{"compound": "Mg4ZnSe2Te3", "space_group": "R3m", "method": "LAK", "calculated E_g^dir [eV]": 1.760}
{"compound": "Cd3Zn3S4Se2", "space_group": "P3m1", "method": "PBEsol", "remark": "doubtful", "average high-frequency dielectric constant": 6.594, "average lattice thermal conductivity at room temperature [W/m-K]": 7.857, "κ_L perpendicular to c at room temperature [W/m-K]": 8.690, "lattice contribution to the c-axis thermal conductivity at room temperature [W/m-K]": 6.192, "directionally averaged lattice thermal conductivity at room temperature without isotope scattering [W/m-K]": 8.128, "directionally averaged long-wavelength refractive index": 2.568}
{"compound": "ordered In0.8Al0.2As", "space_group": "R3m", "method": "r2SCAN", "cell volume per atom [Å³/atom]": 27}
{"compound": "TaMnIrNi", "space_group": "Pmmm", "system": "on the lattice of VMnIrNi", "method": "MACE-MPA-0 (machine-learned potential)", "lowest ω_opt(Γ) (< 0 if imaginary) [cm-1]": 116.7}
{"compound": "CsCa4As3", "space_group": "P4/mmm", "method": "PET-OMAD-S (machine-learned potential)", "elastic modulus C11 [GPa]": 55.00, "elastic modulus C12 [GPa]": 12.84, "elastic modulus C13 [GPa]": 10.34, "elastic modulus C33 [GPa]": 35.48, "elastic modulus C44 [GPa]": 0.11}
{"compound": "CdHgO2", "space_group": "P63/mmc", "method": "r²SCANh", "calculated E_g^dir [eV]": 1.752}
{"compound": "antiperovskite Ca3SnO", "space_group": "Pm-3m", "system": "+1.5% biaxial strain in the (111) plane", "experiment": "unstrained Ca3SnO (Pm-3m): volume = 22.59 Å³/atom (diffraction)", "method": "CHGNet 0.3.0 (machine-learned potential)", "cell volume per atom [Å³/atom]": 23}
{"compound": "CdSb2", "space_group": "Pna21", "method": "LDA", "reciprocal of the direction-averaged inverse hole effective mass [m_e]": 0.309}